DFT results

A neutral C_Si center (site 5 of 5) in rhombohedral Si5C3Ge2 [R3m] (relative to the pure elements, supercell of 30 atoms) was studied in revPBE (remark: doubtful: it includes the strain energy of another functional's geometry), where its defect formation energy equals 3.42 eV.
Within DFT (PBEsol), a nanosheet of Al6Te3Se2S (remark: doubtful) is found to have an ionization potential of 5.08 eV.
Within DFT (PBEsol), the tetragonal HfPdBi (1 1 0) surface [I4mm] (t_film = 14.3 Å) (remark: doubtful: it includes the strain energy of another functional's geometry) is found to have a surface energy of 1.18 J/m².
Within DFT (PBEsol), the tetragonal Mn2ZnAl (1 1 0) surface [P4/mmm] (t_film = 3.8 Å) is found to have a mean distance to the nearest neighbour of 2.559 Å, a distance between the film's outermost nuclei of 2.155 Å and a shortest distance between two atoms of 2.555 Å.
Within HSE06@PBE, the anatase-type ZrO2 (1 0 0) surface (t_film = 6.0 Å) is found to have an ionization potential of 7.74 eV.
Within DFT (PBEsol), B2 CoAl [Pm-3m] is found to have a volume of 11.3 Å³ per atom.
Within DFT (PBE), the (11-20) surface of CdZnSeTe [R3m] (6.3 Å film) (remark: doubtful: it includes the strain energy of another functional's geometry) is found to have a surface energy of 0.14 J/m².
Within PBE+D3(BJ), monoclinic Mo2SSe3 [Cm] is found to have a volume of 19.1 Å³ per atom.
A sheet of CdTeMoO6 [P-421m] (1 layer) was studied in PBE+D3(BJ), where its mean distance to the nearest neighbour equals 1.877 Å, its height between the outermost atoms equals 7.915 Å and its lattice constant a equals 5.286 Å.
A nanosheet of Hf2Se3S was studied in r2SCAN+rVV10, where its electron affinity equals 5.05 eV.
TaMoCo4 [F-43m] was studied in DFT (r2SCAN), where its density of states within about 0.4 eV of the Fermi level equals 1.537 states/eV per atom.
A neutral Va_Ge center in phenacite-type Ge3N4 (supercell size: 28 atoms, chemical potential limit: N-rich) was studied in DFT (PBEsol), where its defect formation energy equals 9.09 eV.
fluorite-type Al2Cu was studied in DFT (PBEsol), where its density of states within about 0.4 eV of the Fermi level equals 0.273 states/eV per atom.
Within DFT (PBE), orthorhombic Ru2Si [Pnma] is found to have a computed band gap of 0.00 eV.
Within DFT (PBE), a neutral Va_N center (site 3 of 6) in monoclinic W3Mo5N8 [Cm] (relative to the pure elements, supercell of 32 atoms) is found to have a defect formation energy of 1.55 eV.
Within LAK, a neutral S vacancy in Ge2SSe [R3m] (28-atom cell, from the pure elements) (remark: doubtful: it includes the strain energy of another functional's geometry) is found to have a defect formation energy of 1.96 eV.
Within hybrid DFT (HSE06), the α-GeTe (11-20) surface [R3m] (t_film = 10.5 Å) is found to have a computed band gap of 1.03 eV. When bulk GeTe (distorted rock salt, R3m) is measured, the band gap is 0.6 eV.
Within vdW-DF2, the ferroelectric LiNbO3 (11-20) surface [R3c] (t_film = 10.4 Å) (remark: doubtful: it includes the strain energy of another functional's geometry) is found to have a surface energy of 1.06 J/m².
A nanosheet of monoclinic Ga4Te2SeS [Pm] (2-layer slab) was studied in DFT (r2SCAN), where its computed smallest direct gap equals 1.379 eV.
Within vdW-DF2, a slab model of the (001) surface of Cd (~11 Å thick, outermost Cd replaced by Mn) is found to have a work function of 3.50 eV.
The (11-20) surface of Al2CS [R3m] (3.5 Å film) was studied in PET-OMAD-S (machine-learned potential), where its surface energy equals 0.79 J/m².
the anatase HfO2 (0 0 1) surface (t_film = 7.8 Å) was studied in SevenNet-0 (machine-learned potential), where its surface energy equals 1.26 J/m².
Within PET-MAD-S 1.6 (machine-learned potential), Al2PAs [Pm] is found to have a bulk modulus of 73 GPa.
Within DFT (r2SCAN), the hexagonal Ni2AsBi (11-20) surface [P-6m2] (t_film = 7.6 Å) is found to have a density of states within about 0.2 eV of the Fermi level of 0.615 states/eV per atom.